Computed values

formula; symmetry; case; functional; remark; result; experiment
Ti₃WSi₈; Amm2; -; GGA-PBEsol; -; average volume per atom 13.9 Å³ per atom; -
ZnLiAl; P4mm; -; revTPSS; -; "DOS within ~0.2 eV of E_F 0.351 states/eV per atom; average v_F 9.212 10⁵ m/s"; -
Si2N2O; Cmc21; +3% biaxial strain in the (001) plane; GGA-PBEsol; without LO-TO splitting; top zone-centre optical mode 994 cm⁻¹; -
WSSe; -; two-dimensional (2D) nanosheet; GGA-PBE; -; calculated energy band gap 1.71 eV; -
LiPtCrF₆; P3̄1c; -; PBE+U; -; "lattice parameter a 5.208 Å; cell length c 9.431 Å"; -
chalcopyrite cadmium germanium arsenide; -; biaxially strained by +1.5% in the (001) plane; r²SCAN; -; average volume per atom 25.6 Å³ per atom; -
Pb₂CGe; Pm; -; GGA-PBEsol; -; avg. 1NN shell distance (Pb site) 2.962 Å; -
L10 PdPt; -; -; LDA; -; "DOS within ~0.2 eV of E_F 1.808 states/eV per atom; average v_F 3.442 10⁵ m/s"; -
InGaAlAs3; P3m1; -; PET-MAD-S 1.6 (machine-learned potential); -; average volume per atom 24.7 Å³ per atom; -
ScGaO₃; C2/m; -; r²SCAN; doubtful; hole conductivity effective mass (directional harmonic mean) 1.417 m0; -
InBN2; P3m1; -; LDA; -; calculated energy band gap 0.85 eV; -
FeGaO₂Cl₂; -; two-dimensional (2D) nanosheet, at the lattice parameters of FeAlO₂Cl₂; GGA-PBEsol; doubtful; work function φ 6.32 eV; -
GeRuSe₄; Cmmm; -; PET-OMAD-S (machine-learned potential); -; average volume per atom 21.6 Å³ per atom; -
ScGa₃O₆; Cm; -; GGA-PBEsol; -; calculated energy band gap 2.53 eV; -
Rb₂CaH₄; I4/mmm; biaxially strained by -2% in the (110) plane; WC; without LO-TO splitting; top zone-centre optical mode 1194 cm⁻¹; -
MgCd₂SeTe₂; P3m1; -1.6% strain applied along the [11̄00] axis; BLYP; -; average volume per atom 34.9 Å³ per atom; -
In4GaAs2Sb3; R3m; -; PET-OMAD-S (machine-learned potential); -; K_0 45 GPa; -
ScAl₂N₃; P3m1; -; revPBE; -; average volume per atom 12.1 Å³ per atom; -
Ag₃In; P6̄m2; -; PET-MAD-S 1.6 (machine-learned potential); -; average volume per atom 18.9 Å³ per atom; Ag3In (Pm-3m): volume = 17.79 Å³/atom (diffraction)
Pt₂CoNiSi₄; Pm; at the lattice parameters of Pt₂PdNiSi₄; GGA-PBE; -; DOS within ~0.2 eV of E_F 0.309 states/eV per atom; -
TiMoN₂; P3̄m1; -; MACE-MPA-0 (machine-learned potential); without LO-TO splitting; top zone-centre optical mode 547 cm⁻¹; -
KBe₂BO₃F₂; R32; external pressure of 10 GPa; GGA-PBEsol; -; "lattice parameter a 4.411 Å; cell length c 14.27 Å; density 3.190 g/cc; mean distance to the closest neighbouring atom 1.561 Å; shortest bond length from F to its first coordination sphere 1.497 Å; maximum distance from F to its first-shell neighbors 1.497 Å"; KBe2BO3F2 (R32) at ambient pressure: a = 4.427, c = 18.744 Å, density = 2.4 g/cm³ (single crystal)
ordered Sn₀.₅Ge₀.₅Te₂; P3̄m1; -; r²SCAN; doubtful; DOS within ~0.2 eV of E_F 0.715 states/eV per atom; -
ordered MgS₀.₅Se₀.₅; P4/mmm; +0.75% strain applied along the [110] axis; GGA-PBE; without LO-TO splitting; top zone-centre optical mode 271 cm⁻¹; -